Formula & Symmetry & Case & Theory & Computed band gap [eV] & measured \\
\hline
rhombohedral Y7OsBr12 (yttrium osmium bromide) & R-3, rhombohedral & - & DFT-HSE06 & 0.14 & - \\
hexagonal RuV3S6 (ruthenium vanadium sulfide) & P6322, hexagonal & - & DFT-HSE06 & 0.41 & - \\
monoclinic CuNb3O8 (copper niobium oxide) & P21/c, monoclinic & with r2SCAN cell and atomic positions & G₀W₀@PBE & 1.50 & band gap = 1.3 eV (300 K) \\
Mg0.25Mn0.75Se & F-43m, cubic & random substitutional alloy & DFT-HSE06 & 3.33 & - \\
monoclinic Sr2VWO6 (strontium vanadium tungsten oxide) & C2/m, monoclinic & - & DFT-HSE06 & 0.96 & - \\
monoclinic Cu2Ga2Te3Se & C2, monoclinic & - & GW (G₀W₀@r²SCAN) & 1.35 & - \\
enargite-type Cu3PS4 & - & with r2SCAN cell and atomic positions & G₀W₀@r²SCAN, plus r²SCAN's shift by spin-orbit coupling & 2.20 & - \\
Zr6BCl14 & Cmce & - & DFT-r2SCAN & 0.21 & - \\
cubic Ag2WO4 & - & with r2SCAN cell and atomic positions & G₀W₀@r²SCAN, plus r²SCAN's shift by spin-orbit coupling & 3.76 & band gap = 3.21 eV (powder, diffuse reflectance) \\
trigonal K3Li2HgF8 (potassium lithium mercury fluoride) & P-3m1, trigonal & - & DFT-HSE06 & 0.22 & - \\
tetragonal BaTiO3 & - & with r2SCAN cell and atomic positions & G₀W₀@PBE & 3.39 & band gap = 3.2 eV (undoped) \\
orthorhombic BaCu2SnSe4 (barium copper tin selenide) & Ama2, orthorhombic & - & GW (G₀W₀@r²SCAN) & 1.56 & band gap = 1.72 eV (powder) \\
monoclinic Ag2MoI4O14 & C2/c, monoclinic & with r2SCAN cell and atomic positions & G₀W₀@HSE06 & 4.41 & - \\
trigonal KLiBiF6 (potassium lithium bismuth fluoride) & P-31c, trigonal & - & DFT-HSE06 & 1.47 & - \\
trigonal Rb2LiNiCl6 (rubidium lithium nickel chloride) & P-3m1, trigonal & - & DFT-HSE06 & 0.26 & - \\
half-Heusler LuNiSb & - & - & GW (G₀W₀@r²SCAN) & 0.47 & - \\
K4Ce3MnSe8 & R-3m & - & DFT-HSE06 & 1.18 & - \\
CsAgRu2O8 & R-3 & - & DFT-HSE06 & 0.98 & - \\
Na2Ti6O13 & C2/m & - & GW (G₀W₀@r²SCAN) & 4.72 & band gap = 3.5 eV (powder) \\
tetragonal Zr3Ni4Bi2Sb2 (zirconium nickel bismuth antimonide) & I-42m, tetragonal & - & GW (G₀W₀@r²SCAN) & 0.70 & - \\
triclinic CsVSeS2 & P-1, triclinic & - & DFT-HSE06 & 1.61 & - \\
K2RhF8 & C2/m & - & DFT-r2SCAN & 0.51 & - \\
rhombohedral Ca2BiZrO6 (calcium bismuth zirconium oxide) & R3, rhombohedral & - & DFT-HSE06 & 1.05 & - \\
RbCuUS3 & Cmcm & - & DFT-r2SCAN & 0.00 & - \\
monoclinic Ba6Ge2N & P21/c, monoclinic & - & DFT-HSE06 & 0.85 & - \\
cubic Cu3AsO4 & P-43m, cubic & - & GW (G₀W₀@HSE06) & 1.14 & - \\
Tl2MnSiS4 & P-1 & - & DFT-HSE06 & 2.88 & - \\
pyrite-type RuSe2 & - & - & GW (G₀W₀@r²SCAN) & 0.75 & band gap = 0.76 eV (single crystal, optical absorption) \\
orthorhombic BiCu3S3 (bismuth copper sulfide) & P212121, orthorhombic & with r2SCAN cell and atomic positions & G₀W₀@r²SCAN, plus r²SCAN's shift by spin-orbit coupling & 1.23 & band gap = 1.2 eV (wittichenite) \\
rhombohedral MgRhF6 (magnesium rhodium fluoride) & R-3, rhombohedral & - & GW (G₀W₀@r²SCAN) & 1.78 & - \\
rhombohedral Na4LiCe3S8 (sodium lithium cerium sulfide) & R-3m, rhombohedral & - & DFT-HSE06 & 1.10 & - \\
monoclinic Ca3ZnPu2N6 (calcium zinc plutonium nitride) & C2/m, monoclinic & - & DFT-HSE06 & 2.59 & - \\